Calculated properties

rock-salt LiBr [Fm-3m]; hybrid DFT (HSE06); calculated bandgap energy 6.25 eV; vs experiment: band gap 7.6 eV (rock salt, mostly low-temperature values)
cubic dimagnesium silicide; DFT (PBEsol); GH 46.82 GPa; E_VRH 110.0 GPa; elastic stiffness c11 119.6 GPa; elastic stiffness c12 24.77 GPa; elastic stiffness c44 46.43 GPa; Poisson's ratio (Voigt–Reuss–Hill average) 0.175; vs experiment: shear modulus 47.6 GPa (single crystal, isotropic average of measured single-crystal elastic constants), Young's modulus 117 GPa, C11 121 GPa, C12 22 GPa, C44 46.4 GPa, Poisson's ratio 0.18
B2 MgAu [Pm-3m]; vdW-DF-C09; V/N 17.5 A^3/atom; vs experiment: volume 17.31 Å³/atom (diffraction)
rock-salt SrO [Fm-3m], +1.5% biaxial strain in the (001) plane; DFT (PBEsol); frequency of the lowest Γ-point optical mode (negative values denote imaginary frequencies) 170.8 cm-1